Calculated properties

Task: estimate the HISS result for tetragonal CaWO4.
Answer: calculated smallest direct gap 6.614 eV

Task: estimate the DFT-HSE06 result for SrSbO2Cl (P21/m).
Answer: calculated smallest direct gap 4.742 eV

Q: What does DFT-HSE06 give for Na4SnSe4(001) surface (P-421c) (d_slab = 7.3 Å)?
A: The calculated smallest direct gap is 2.648 eV.

Task: estimate the HISS+SOC result for Zn5S2SeTe2 (R3m).
Answer: calculated smallest direct gap 1.311 eV and directionally averaged hole effective mass (harmonic mean) 0.281 m₀

Task: estimate the N12-SX result for Ga2Te5(101) surface (I4/m) (d_slab = 5.1 Å).
Answer: calculated smallest direct gap 1.712 eV
When Ga2Te5 (I4/m) is measured, the smallest direct gap is 1.36 eV (film, optical absorption corrected for scattering).

Task: estimate the WC result for LaCuO3(010) surface (Pbcm) (d_slab = 12.6 Å).
Answer: calculated smallest direct gap 0.770 eV

Q: What does N12-SX give for ordered In0.25Al0.75P0.75As0.25(010) surface (Cm) (d_slab = 7.9 Å)?
A: The calculated smallest direct gap is 2.286 eV.

Q: What does HISS give for the (100) surface of Pb3SSeTe (C2/m) (13.0 Å film)?
A: The calculated smallest direct gap is 1.349 eV.

Task: estimate the SCAN result for SbSeCl (P63mc).
Answer: calculated smallest direct gap 1.214 eV

Task: estimate the DFT-PBEsol result for BaCu2Te2(010) surface (Pnma) (d_slab = 6.6 Å).
Answer: calculated smallest direct gap 0.760 eV

Task: estimate the BEEF-vdW result for a (11-20) surface slab of ordered Cs0.8K0.2H (thickness t ≈ 9 Å (ordered-cell indices)).
Answer: calculated smallest direct gap 1.784 eV

Task: estimate the HISS result for CdSbP (C2).
Answer: calculated smallest direct gap 1.644 eV and directionally averaged hole effective mass (harmonic mean) 0.194 m₀

Q: What does DFT-HSE06 give for ZnMoO4(010) surface (P21/c) (d_slab = 10.2 Å)?
A: The calculated smallest direct gap is 5.400 eV.
Measurements on bulk ZnMoO4 (wolframite, P2/c) find a band gap of 3.22 eV.

Q: What does DFT-PBEsol give for a (010) surface slab of Ga3Al2NP4 (thickness t ≈ 8 Å (ordered-cell indices))?
A: The calculated smallest direct gap is 1.510 eV.

Task: estimate the DFT-HSE06 result for the (010) surface of CaBi2O4 (Fdd2) (6.0 Å film).
Answer: calculated smallest direct gap 3.585 eV

Task: estimate the HSE06+D3 result for CdAt2 (R-3m).
Answer: calculated smallest direct gap 2.241 eV and directionally averaged hole effective mass (harmonic mean) 0.634 m₀